First-principles data

WSeCl4 in P-1, No. 2 was studied in r²SCAN+D3(BJ) (remark: doubtful), where its hole effective mass (harmonic mean over directions) equals 2.032 m_0.
Within SevenNet-l3i5 (machine-learned potential), Zn3Mg2STe4 in R3m, No. 160 is found to have an atomic volume of 29.5 Å^3/atom.
Within r²SCAN, Rb2NaP in P6_3/mmc, No. 194 (under biaxial strain of -0.75% in the (0001) plane) is found to have an atomic volume of 33.6 Å^3/atom.
CsRb2P in Fm-3m, No. 225 (fixed CsRb2As cell) was studied in HSE, where its calculated E_g equals 1.24 eV.
LiCuH in P4/mmm, No. 123 was studied in BEEF-vdW, where its electronic density of states near the Fermi level (within about 0.2 eV) equals 0.234 states/eV per atom, its Fermi-surface average of v_F equals 8.275 10⁵ m/s, its isotropically averaged Drude plasma energy equals 6.798 eV, its unscreened plasma energy in the basal plane equals 7.096 eV, its c-axis Drude plasma frequency equals 6.160 eV and its directionally averaged resistivity–mean free path product equals 9.275 10⁻¹⁶ Ω m².
YV2Ga2 in I4/mmm, No. 139 (at 20 GPa) was studied in LDA, where its electronic density of states near the Fermi level (within about 0.2 eV) equals 0.895 states/eV per atom.
Au in R-3m, No. 166 was studied in WC (remark: doubtful: it includes the strain energy of another functional's geometry), where its energy relative to the face-centred cubic (fcc) structure equals 0.35 meV atom⁻¹.
Within LDA, Cd4S3Te in Cm, No. 8 (-1.5% [100] uniaxial strain, lateral dimensions fixed) is found to have an energy difference ΔE with respect to the unstrained lattice of 1.560 meV atom⁻¹ and a stress along the uniaxial loading direction (positive for tension) of -1.262 GPa.
Within HSE, Ta2InC in R3m, No. 160 (fixed Hf2InC cell) is found to have an electronic density of states near the Fermi level (within about 0.2 eV) of 0.337 states/eV per atom and a Fermi-surface average of v_F of 5.754 10⁵ m/s.
Al3PAs2 in P3m1, No. 156 (-1% strain applied along the [1-100] axis) was studied in r²SCAN, where its energy difference ΔE with respect to the unstrained lattice equals 0.864 meV atom⁻¹ and its stress along the uniaxial loading direction (positive for tension) equals -1.249 GPa.
WAg2Cu in I4/mmm, No. 139 (fixed WRh2Cu cell) was studied in HSE, where its electronic density of states near the Fermi level (within about 0.2 eV) equals 0.478 states/eV per atom and its Fermi-surface average of v_F equals 4.577 10⁵ m/s.
Within WC, Ir5Al4Ge in P4/mmm, No. 123 is found to have a calculated E_g of 0.00 eV.
Within r²SCAN+rVV10, Ta2WVS8 in Pmm2 (remark: doubtful: it includes the strain energy of another functional's geometry) is found to have a formation energy per atom of -1.15 eV/atom.
Within r²SCAN, Cd2GeO4 in C2/m, No. 12 (fixed Cd2SnO4 cell) (remark: without LO-TO splitting) is found to have a highest optical phonon frequency at Γ of 632 1/cm.
Within r²SCAN, Ba2CrSbO6 in Fm-3m, No. 225 (under biaxial strain of -0.75% in the (111) plane) (remark: without LO-TO splitting) is found to have a highest optical phonon frequency at Γ of 756 1/cm.
Within PBEsol+D3(BJ), RbKLi2Se2 in P4mm (-3% biaxial strain in the (110) plane) is found to have a calculated E_g of 2.89 eV.
As measured, CdO (rocksalt, Fm-3m) has a highest zone-centre phonon of 262 cm⁻¹ (infrared measurements). wurtzite CdO was studied in GGA-PBEsol (remark: without LO-TO splitting), where its highest optical phonon frequency at Γ equals 434 1/cm.
Within rev-vdW-DF2, Nb3TiC4 in Cmmm is found to have a formation energy per atom of -0.76 eV/atom.
Experimentally, In (I4/mmm) has a density of 7.31 g/cm³ (face-centred tetragonal, 293 K) and a = 4.594 Å (A6, 293 K). bct In was studied in r²SCAN, where its density equals 7.170 g/cc, its mean nearest-neighbor separation equals 3.263 Å, its unit cell dimension a equals 3.876 Å, its c-axis lattice parameter equals 3.540 Å and its average distance from the In site to its 10 nearest neighbors equals 3.318 Å.
V3Re in P4/mmm, No. 123 was studied in LDA+SOC, where its electronic density of states near the Fermi level (within about 0.2 eV) equals 0.819 states/eV per atom and its Fermi-surface average of v_F equals 4.798 10⁵ m/s.
Within GGA-PBEsol, BaLiCuSi in R3m, No. 160 (fixed BaPdCuSi cell) is found to have an electronic density of states near the Fermi level (within about 0.2 eV) of 0.436 states/eV per atom, a Fermi-surface average of v_F of 4.510 10⁵ m/s, an isotropically averaged Drude plasma energy of 3.606 eV, an unscreened plasma energy in the basal plane of 4.059 eV, a c-axis Drude plasma frequency of 2.458 eV and a directionally averaged resistivity–mean free path product of 20.24 10⁻¹⁶ Ω m².
Within MS-B86bl, AgNiSn in P4/nmm is found to have an electronic density of states near the Fermi level (within about 0.2 eV) of 0.584 states/eV per atom.
Sc2CF2 in P-3m1 was studied in DD-RSH-CAM, where its calculated E_g equals 2.27 eV.
Ti3Al3Si2C4 in P-3m1 was studied in AM05, where its atomic volume equals 11.7 Å^3/atom.